Computed values

- α-MnS, at a pressure of 3 GPa: SevenNet-l3i5 (machine-learned potential) (remark: not the ground state) volume per atom 15.9 A^3/atom [lab value: MnS (Fm-3m) at ambient pressure: volume = 17.82 Å³/atom (diffraction)]
- rhombohedral lithium tantalum rhodium oxide Li4TaRh3O8 in R-3m, #166: vdW-DF2 volume per atom 10.9 A^3/atom
- cubic perovskite Rh3YB: PBE volume per atom 14.8 A^3/atom [lab value: volume = 14.44 Å³/atom (diffraction)]
- ZnGaAlO4 in Imma: SevenNet-l3i5 (machine-learned potential) volume per atom 10.3 A^3/atom
- orthorhombic calcium titanium tin oxide Ca2TiSnO6 in Pmm2, #25: PBEsol volume per atom 12.8 A^3/atom
- rhombohedral magnesium cadmium mercury oxide Mg2CdHg3O6 in R3, #146, biaxial ε∥ = -1%, (0001) plane: r2SCAN+rVV10 volume per atom 14.8 A^3/atom
- orthorhombic TaSi4C5 in Imm2, #44: GFN1-xTB (tight binding) volume per atom 11.8 A^3/atom
- rhombohedral Al5P2As3 in R3m, #160: GFN1-xTB (tight binding) volume per atom 21.5 A^3/atom
- trigonal gallium aluminum nitride GaAlN2 in P3m1, #156, biaxial ε∥ = -1.5%, (0001) plane: PBEsol volume per atom 10.7 A^3/atom
- cubic Y2O3, biaxial ε∥ = -2%, (001) plane: PBEsol volume per atom 14.4 A^3/atom [lab value: unstrained Y2O3 (Ia-3): volume = 14.89 Å³/atom (diffraction)]
- stephanite (Ag5SbS4), biaxial ε∥ = -1%, (010) plane: PET-OMAD-S (machine-learned potential) volume per atom 19.8 A^3/atom [lab value: unstrained Ag5SbS4 (Cmc21): volume = 20.80 Å³/atom (diffraction)]
- rock salt AgBr: revPBE+D3(BJ) volume per atom 23.3 A^3/atom [lab value: volume = 24.07 Å³/atom (diffraction)]
- wurtzite SiC, wurtzite starting geometry: r2SCAN+D4 volume per atom 10.3 A^3/atom [lab value: volume = 10.34 Å³/atom (diffraction)]
- tetragonal Co-Pt-Cu compound Co3Pt2Cu3 in P4mm, #99, biaxial ε∥ = -2%, (001) plane: SevenNet-l3i5 (machine-learned potential) volume per atom 12.3 A^3/atom
- tetragonal cadmium tin oxide CdSnO2 in I4mm, #107: LDA volume per atom 17.7 A^3/atom
- orthorhombic Fe-Co-Ni compound Fe3Co2Ni in Cmmm, #65: EAM (force field) (remark: doubtful: it relaxed to a cell whose proportions differ from the given one's by over 8%) volume per atom 11.4 A^3/atom
- PrCu5Fe4Ge4 in I4/mcm: PBE volume per atom 14.3 A^3/atom
- monoclinic hafnium titanium oxide HfTiO4 in C2/m, #12, biaxial ε∥ = +3%, (001) plane: SevenNet-l3i5 (machine-learned potential) volume per atom 14.0 A^3/atom
- monoclinic hafnium titanium carbide HfTi2C3 in C2/m, #12, uniaxial strain ε = +2% along [100]: PET-MAD-S 1.6 (machine-learned potential) volume per atom 11.1 A^3/atom
- monoclinic Co-Au-Ag-In compound CoAuAg6In4 in Cm, #8: PBEsol volume per atom 17.7 A^3/atom
- orthorhombic Nb3Ag2S6Te in Amm2, #38, biaxial ε∥ = -1.5%, (001) plane: PET-OMAD-S (machine-learned potential) volume per atom 18.7 A^3/atom
- Ga2InN2As in P3m1, at 6 GPa: PBEsol volume per atom 14.7 A^3/atom
- trigonal cadmium mercury zinc telluride Cd2HgZnTe4 in P3m1, #156: PBE volume per atom 34.7 A^3/atom
- orthorhombic niobium molybdenum sulfide NbMo3S8 in Pmm2, #25: PBE+D3(BJ) volume per atom 17.5 A^3/atom